Simulation summary

At the r²SCAN+rVV10 level, the lithium tin sulfide Li$_6$Sn$_4$S$_5$ (C2/m) shows a V/N of 23 Å^3/atom.
According to r2SCAN, the barium rhodium germanide BaRh$_2$Ge$_2$ (I4/mmm) has a V/N of 21 Å^3/atom.
Experimentally, SiO2 (P3121) has a volume of 12.56 Å³/atom (diffraction). According to r2SCAN, α-quartz SiO$_2$ (P3$_1$21) has a V/N of 13 Å^3/atom.
At the r2SCAN level, the magnesium zirconium antimonide MgZrSb (P4/nmm) shows a V/N of 23 Å^3/atom.